* TiHfN2 (P-6m2, #187), uniaxially strained by -1% along [1-100]: PW91 N(E) within ~0.2 eV of E_F 0.275 states/eV per atom
* fluorite-type CoSi2 (Fm-3m), at 3 GPa: DFT-PBE N(E) within ~0.2 eV of E_F 0.333 states/eV per atom, average Fermi velocity 7.631 10⁵ m/s
* simple cubic selenium, pressure: 4 GPa: DFT-PBEsol N(E) within ~0.2 eV of E_F 0.450 states/eV per atom, average Fermi velocity 16.94 10⁵ m/s
* W2GeSi3 (Amm2, #38): r2SCAN+rVV10 (remark: doubtful: the k-mesh, or the interpolation on it, may be too coarse) N(E) within ~0.2 eV of E_F 0.092 states/eV per atom
* orthorhombic nickel germanide, [001], [100] shear strain component = +1.5%: DFT-PBEsol N(E) within ~0.2 eV of E_F 0.300 states/eV per atom, strain energy E_s 1.107 meV per atom, shear stress component 1.771 GPa
* Ag2CuSn (Pm), +3.6% uniaxial strain along [010], other dimensions held: DFT-PBE N(E) within ~0.2 eV of E_F 0.297 states/eV per atom, axial stress under uniaxial loading (tensile positive) 3.481 GPa
* FeMnTi2 (P4/mmm, #123): DFT-r2SCAN (remark: doubtful) N(E) within ~0.2 eV of E_F 0.576 states/eV per atom, average Fermi velocity 3.800 10⁵ m/s, electron spin polarization in an energy window around E_F -59.76 %, maximum local spin moment 1.478 μB
* CdGeBi2 (P-4m2, #115): LAK N(E) within ~0.2 eV of E_F 0.422 states/eV per atom
* LiAgO (P4/mmm, #123), pressure: 2.5 GPa: DFT-PBEsol (remark: doubtful) N(E) within ~0.2 eV of E_F 0.096 states/eV per atom
* SnVS2Se2 (P3m1, #156), ε_biax = +1.5% in the (0001) plane: DFT (LDA) N(E) within ~0.2 eV of E_F 0.334 states/eV per atom, electron spin polarization in an energy window around E_F 77.88 %, maximum local spin moment 1.174 μB
* Co7Fe (P4/mmm, #123), [110], [001] shear strain component = +1.12%: DFT-PBE N(E) within ~0.2 eV of E_F 1.078 states/eV per atom, electron spin polarization in an energy window around E_F -70.33 %, maximum local spin moment 2.551 μB, strain energy E_s 0.547 meV per atom, shear stress component 1.419 GPa
* NaInO (P4/mmm, #123): WC N(E) within ~0.2 eV of E_F 0.213 states/eV per atom, average Fermi velocity 5.803 10⁵ m/s
* W2MoGeSi5 (Cm), -1.5% uniaxial strain along [001]: DFT-PBE N(E) within ~0.2 eV of E_F 0.119 states/eV per atom, strain energy E_s 3.499 meV per atom, axial stress under uniaxial loading (tensile positive) -5.362 GPa
* Ti3Ir3GeSi2 (P-62m): r2SCAN+rVV10 N(E) within ~0.2 eV of E_F 0.584 states/eV per atom
* NiCo2Ge (Fm-3m, #225): DFT-PBE N(E) within ~0.2 eV of E_F 1.155 states/eV per atom, average Fermi velocity 2.439 10⁵ m/s, electron spin polarization in an energy window around E_F -57.13 %, maximum local spin moment 1.160 μB
* K2ZrWSe6 (P4/mmm): DFT-PBEsol N(E) within ~0.2 eV of E_F 0.479 states/eV per atom
* WNb3 (P2/m): DFT-PBEsol N(E) within ~0.2 eV of E_F 1.050 states/eV per atom, average Fermi velocity 4.829 10⁵ m/s, Voigt–Reuss–Hill shear modulus 44.79 GPa, polycrystalline Young's modulus (Hill) 125.6 GPa, Poisson's ratio (Voigt–Reuss–Hill average) 0.403, polycrystalline P-wave velocity 4.915 km s⁻¹
* CoRu (R-3m, #166), [11-20], [1-100] shear strain component = +1.8%: WC (remark: not the ground state) N(E) within ~0.2 eV of E_F 1.386 states/eV per atom, average Fermi velocity 4.038 10⁵ m/s, electron spin polarization in an energy window around E_F -5.04 %, maximum local spin moment 0.876 μB
* CoRuTaTi (P4mm, #99): DFT-r2SCAN N(E) within ~0.2 eV of E_F 0.480 states/eV per atom, average Fermi velocity 3.531 10⁵ m/s, electron spin polarization in an energy window around E_F 46.92 %, maximum local spin moment 1.609 μB
* Tl2Al5 (C2/m): DFT-PBEsol N(E) within ~0.2 eV of E_F 0.388 states/eV per atom
* MoWO4 (Cmmm, #65), pressure: 8 GPa: WC N(E) within ~0.2 eV of E_F 0.273 states/eV per atom
* CuO (P42/mmc), at 8 GPa: DFT (LDA) N(E) within ~0.2 eV of E_F 0.555 states/eV per atom, average Fermi velocity 3.012 10⁵ m/s
* CaZn2Sb2 (P-3m1), at 6 GPa: DFT-PBE (remark: doubtful) N(E) within ~0.2 eV of E_F 0.044 states/eV per atom
* Nb2C (P-3m1), +0.5% biaxial strain in the (0001) plane: WC N(E) within ~0.2 eV of E_F 0.493 states/eV per atom
* B2 nickel monoaluminide (Pm-3m, #221): DFT-PBE N(E) within ~0.2 eV of E_F 0.428 states/eV per atom, average Fermi velocity 7.184 10⁵ m/s
* HfZr2TiSi4 (Pmm2), at 9 GPa: SCAN N(E) within ~0.2 eV of E_F 0.428 states/eV per atom
* NiPtGeSi (Pm, #6): RPBE N(E) within ~0.2 eV of E_F 0.360 states/eV per atom
* LaNiLi (P-62m), -1.2% uniaxial strain along [0001]: DFT-r2SCAN N(E) within ~0.2 eV of E_F 0.587 states/eV per atom
* niobium nitride (NbN) (Fm-3m, #225): DFT-PBEsol N(E) within ~0.2 eV of E_F 0.479 states/eV per atom, Voigt–Reuss–Hill shear modulus 136.9 GPa, polycrystalline Young's modulus (Hill) 361.6 GPa, elastic stiffness constant C11 714.9 GPa, elastic stiffness constant C12 146.4 GPa, elastic stiffness constant C44 79.94 GPa [measured: shear modulus 165 GPa (Voigt average of elastic constants measured by neutron scattering), Young's modulus 360 GPa (cubic, 298 K), C11 608 GPa (295 K, neutron scattering), C12 134 GPa (295 K, neutron scattering), C44 117 GPa (295 K, neutron scattering)]
* AgY (Pm-3m, #221): DFT-r2SCAN N(E) within ~0.2 eV of E_F 0.596 states/eV per atom, average Fermi velocity 6.012 10⁵ m/s, Voigt–Reuss–Hill shear modulus 30.90 GPa, polycrystalline Young's modulus (Hill) 81.06 GPa, elastic stiffness constant C11 107.1 GPa, elastic stiffness constant C12 54.19 GPa [measured: C11 102.4 GPa (300 K, experiment quoted from Morris et al. 2004), C12 54 GPa (300 K, experiment quoted from Morris et al. 2004)]
* Mo3W2Al (Pm, #6), ε_biax = +1% in the (100) plane: DFT (LDA) N(E) within ~0.2 eV of E_F 0.581 states/eV per atom
* CoFeAs2 (Pmn21, #31), ε_biax = +1.2% in the (001) plane: DFT-PBE (remark: doubtful) N(E) within ~0.2 eV of E_F 0.366 states/eV per atom